First-principles data

monoclinic MgNb<sub>2</sub>O<sub>6</sub> (P2<sub>1</sub>/c) / DFT-r2SCAN / crystallographic density D<sub>x</sub> 4.724 g/cm³ / avg. NN distance r<sub>NN</sub> 1.902 Å / lattice parameter along the a axis 5.229 Å / unit-cell parameter b 4.779 Å / c-axis lattice parameter 9.950 Å / lattice angle β of the conventional cell 120.1 degrees [experiment: MgNb2O6 (magnocolumbite, Pbcn): density = 4.99 g/cm³]
monoclinic C<sub>2</sub>F<sub>6</sub>S (P2<sub>1</sub>/m), at 4 GPa / PBEsol+D3(BJ) / volume per atom 11.3 Å³ per atom
hcp Rh (P63/mmc), at 4 GPa / DFT-PBEsol / DOS within ~0.2 eV of E<sub>F</sub> 1.593 states/eV per atom / orientationally averaged unscreened plasma frequency 8.583 eV / basal-plane Drude plasma energy ħω_p 8.034 eV / Drude plasma energy ħω_p along the c axis 9.588 eV / ρ × λ (directional average) 3.634 10⁻¹⁶ Ω m² / bulk resistivity × MFP, basal plane 4.480 10⁻¹⁶ Ω m² [experiment: Rh (Fm-3m): product of resistivity and mean free path = 4.5 10⁻¹⁶ Ω m² (film, by Fuchs' model, Fuchs-Sondheimer fit of resistivity against thickness); Rh (Fm-3m) at ambient pressure: plasma energy = 5.19 eV (from infrared Drude fit, optical), plasma energy = 4.16 eV (from infrared Drude fit, optical)]
orthorhombic PdAgO<sub>2</sub> (Pmna) / SCAN+rVV10 / volume per atom 13.3 Å³ per atom
tetragonal LaAsTe (P4/nmm) / DFT-HSE06 / DOS within ~0.2 eV of E<sub>F</sub> 0.244 states/eV per atom
Sc5YO9 (P31m) / r2SCAN+D3(BJ) / theoretical direct band gap 4.058 eV
VW2NbSi8 (P4/mmm) / PET-OMat-S (machine-learned potential) / volume per atom 13.8 Å³ per atom
monoclinic NaAgO<sub>2</sub> (C2/c) / DFT-HSE06 / theoretical band gap 2.73 eV